hybrid DFT (HSE06) predicts that HfClF₃ (C2/m, #12) has a net magnetic moment of 0.0 μB per atom. r2SCAN+U gives MnCsF₆ (Pa3̄, #205) a formation energy of -2.4 eV per atom. DFT (r2SCAN) predicts that AlLi₅S₄ (P2₁/m, #11) has a density of 1.89 g/cm³, an energy above competing phases of 9 meV/atom and a cohesive energy of 3.82 eV/atom. DFT (r2SCAN) predicts that ReO₃ (P6/mmm, #191) has a density of 6.74 g/cm³, an energy above competing phases of 71 meV/atom, a cohesive energy of 5.71 eV/atom and a states at Fermi level of 0.45 per eV per atom. When ReO3 (Pm-3m) is measured, the density is 7.4 g/cm³. DFT (r2SCAN) gives Nb2Mo2Co7Ga4 (P-421m) a theoretical band gap of 0.0 eV. r2SCAN+U predicts that rutile-type NiF₂ has a largest atomic moment of 1.75 μB, a magnetisation of 0.00 T and a lead of parallel spins over the best other order of -20.2 meV per magnetic atom. Measurements on it find an ordered moment of 2 μB (tetragonal, for Ni, 23 K). PBE+U gives CoSrF₄ (C2/c, #15) a volume of 15 Å³ per atom. DFT (r2SCAN) predicts that TaRh₂SbO₈ (Cmm2, #35) has a density of 7.87 g/cm³, an energy above competing phases of -1 meV/atom and a cohesive energy of 5.42 eV/atom. DFT-PBE predicts that NiCeLa₂O₆ (P4/mmm, #123) has a largest atomic moment of 0.72 μB, a magnetisation of 0.07 T, a size of the spin polarisation at Fermi level of 69 % and a lead of parallel spins over the best other order of 0.0 meV per magnetic atom. r2SCAN+U gives Mn₂GeO₄ (I4̄2d, #122) a net magnetic moment of 0.0 μB per atom. r2SCAN+U predicts that Co₂AsO₆ (Pnn2, #34) has a largest atomic moment of 0.83 μB, a magnetisation of 0.14 T and a lead of parallel spins over the best other order of 0.9 meV per magnetic atom. DFT-PBE predicts that AlPt₅Lu₃ (P6̄2m, #189) has a net magnetic moment of 0.0 μB per atom. DFT-PBE gives Ta2VPt (Ama2) a formation energy of -0.4 eV per atom. r2SCAN+U predicts that FeCd₂O₄ (P2₁/c, #14) has a net magnetic moment of 0.0 μB per atom. r2SCAN+D4 gives LiBO₂ (I4̄2d, #122) a volume of 7 Å³ per atom. When LiBO2 (P21/c) is measured, the volume is 9.26 Å³/atom (diffraction). r2SCAN+rVV10 predicts that CdAg₂Br₄ (I4̄, #82) has a density of 5.12 g/cm³ and a cohesive energy of 2.57 eV/atom. r2SCAN+rVV10 predicts that KSbSe2 (P-1) has a density of 4.38 g/cm³, an energy above competing phases of -19 meV/atom and a cohesive energy of 3.09 eV/atom. DFT-PBEsol gives Ru₂Ni₂₁B₆ (Fm3̄m, #225) a net magnetic moment of 0.1 μB per atom. DFT (r2SCAN) predicts that Pt₂ScSi (P6₃/mmc, #194) has a density of 11.75 g/cm³, an energy above competing phases of 59 meV/atom, a cohesive energy of 6.17 eV/atom and a states at Fermi level of 0.30 per eV per atom. r2SCAN+rVV10 gives SnOHBr (C2/m, #12) a density of 4.88 g/cm³ and a cohesive energy of 3.61 eV/atom. DFT (r2SCAN) gives Hf₄YC₅ (I4/m, #87) a formation energy of -0.9 eV per atom. r2SCAN+rVV10 predicts that PbBF₁₀P (P1, #1) has a density of 4.59 g/cm³, an energy above competing phases of 15 meV/atom and a cohesive energy of 4.56 eV/atom. r2SCAN+rVV10 gives BeCO₃ (P6₃/m, #176) a formation energy of -1.9 eV per atom. In the lab, BeCO3 (phase not stated) shows a formation enthalpy of -245 kcal/mol (298.15 K). r2SCAN+rVV10 gives SnPtBr₆ (R3, #146) a volume of 31 Å³ per atom. r2SCAN+U gives SrCoB₂O₆ (R3̄, #148) a volume of 11 Å³ per atom. the study of doping limits (r2SCAN, against HSE06's band edges) predicts that Ca2Y2BeN4 (I4/mmm) has a p-type doping limit above the valence-band top of 0.72 eV and a n-type doping limit below the conduction-band bottom of 0.10 eV. hybrid DFT (HSE06) gives BiTlSe₂ (R3̄m, #166) a theoretical band gap of 0.5 eV. DFT (r2SCAN) predicts that Eu2RhPd (Pmma) has a formation energy of -0.5 eV per atom. DFT (r2SCAN) gives Rh₄CrMn₃Te₄ (P4̄m2, #115) a volume of 19 Å³ per atom. hybrid DFT (HSE06) predicts that LiBi2SbO6 (R3) has a formation energy of -1.4 eV per atom. hybrid DFT (HSE06) predicts that NbAcO₄ (I4₁/a, #88) has a theoretical band gap of 6.0 eV. a learned potential, on a structure that the potential relaxed and DFT didn't gives Na2CoSe2 (Pmma) a volume by a learned potential, on a structure that it relaxed and DFT didn't of 25.84 Å³ per atom, a formation energy by a learned potential, on a structure that it relaxed and DFT didn't of -0.767 eV per atom and an energy above rivals by a learned potential, on a structure that it relaxed and DFT didn't of 136 meV per atom.